DFT results

According to TM, monoclinic MnTi2S4 (manganese titanium sulfide) (C2/m) (under 2 GPa) has an electronic DOS in a window of about ±0.2 eV centered on the Fermi energy of 0.496 states/eV per atom, a spin polarisation of the electronic states near the Fermi level of -34.88 % and a maximum atom-resolved spin moment of 3.128 Bohr magnetons.

At the PET-OMat-S (machine-learned potential) level, tetragonal CuAl3As2Se2 (P-4m2) shows an elastic stiffness coefficient c44 of 44.24 GPa, a Voigt-Reuss-Hill Poisson ratio ν_VRH of 0.278, a v_L (polycrystal) of 5.189 km s⁻¹, a shear sound speed (polycrystalline) of 2.878 km s⁻¹ and a Debye characteristic temperature from elastic data of 336.4 K.

At the MACE-MPA-0 (machine-learned potential) level, cubic Bi12HfO20 (bismuth hafnium oxide) (I23) shows a softest optical mode frequency at q = 0 (negative if unstable) of 30.56 cm^-1.

At the N12 level, BeTiIrAl (F-43m) shows a conduction-band effective mass of 1.32 m_0.

At the PET-OMat-S+D3(BJ) (machine-learned potential) level, triclinic C6H10Cl4N4Pt (P-1) (under 1 GPa) shows an average volume per atom of 12 Å3/atom. Measurements on C6H10Cl4N4Pt (P-1) at ambient pressure find a volume of 12.15 Å³/atom (293 K, diffraction).

According to r²SCAN, tetragonal Ir-Ag-Ni compound IrAg2Ni (I4/mmm) has a calculated energy band gap of 0.0 eV.

At the BEEF-vdW level, hexagonal Rh-Co-Ni compound Rh4Co5Ni (P-6m2) (+1% strain applied along the [11-20] axis) shows an electronic DOS in a window of about ±0.2 eV centered on the Fermi energy of 1.263 states/eV per atom, a spin polarisation of the electronic states near the Fermi level of -14.10 % and a maximum atom-resolved spin moment of 1.783 Bohr magnetons.

According to PBEsol, Zr3Pd5 (P4/mmm) has a B_0 of 167 GPa.

At the optB86b-vdW level, Co3CuAl2 (P3m1) (at 6 GPa) shows an electronic DOS in a window of about ±0.2 eV centered on the Fermi energy of 0.925 states/eV per atom, a spin polarisation of the electronic states near the Fermi level of -24.40 % and a maximum atom-resolved spin moment of 1.070 Bohr magnetons.

At the r²SCAN level, monoclinic Mn4Pd8MgGaBi2 (C2/m) shows an electronic DOS in a window of about ±0.4 eV centered on the Fermi energy of 0.360 states/eV per atom, a spin polarisation of the electronic states near the Fermi level of -10.84 %, an isotropic shear modulus μ (Hill approximation) of 25.05 GPa, a polycrystalline Young's modulus (Hill) of 69.97 GPa, a maximum atom-resolved spin moment of 4.297 Bohr magnetons and a Voigt-Reuss-Hill Poisson ratio ν_VRH of 0.397.

According to PET-OMat-S (machine-learned potential), rhombohedral ordered SnS0.4Se0.4Te0.2 (R3m) (remark: without LO-TO splitting) has a highest phonon wavenumber at q = 0 (without LO–TO splitting) of 210 cm^-1.

According to r²SCAN, monoclinic Ag-Au-Al compound Ag4Au4Al (Cm) ((001)-plane biaxial strain: -1%) has an electronic DOS in a window of about ±0.2 eV centered on the Fermi energy of 0.274 states/eV per atom, an E_strain of 0.958 meV per atom and an average in-plane stress (tensile positive) of -0.795 GPa.

According to PBEsol, orthorhombic Ni-Cu-Al compound NiCuAl (Imma) (under 4.5 GPa) has a calculated energy band gap of 0.0 eV.

According to r²SCAN+D3(BJ), trigonal V3Se2Te4 (P3m1) (NSP calculation) has an average volume per atom of 24 Å3/atom.

At the HSE06 level, rhombohedral BaZn2Si (barium zinc silicide) (R3m) shows a Debye characteristic temperature from elastic data of 266.0 K.

At the PBEsol level, CuGaOS (P21/c) (remark: doubtful: the gap is so narrow that the bands may be crossed or inverted) shows a calculated minimum direct band gap of 0.041 eV.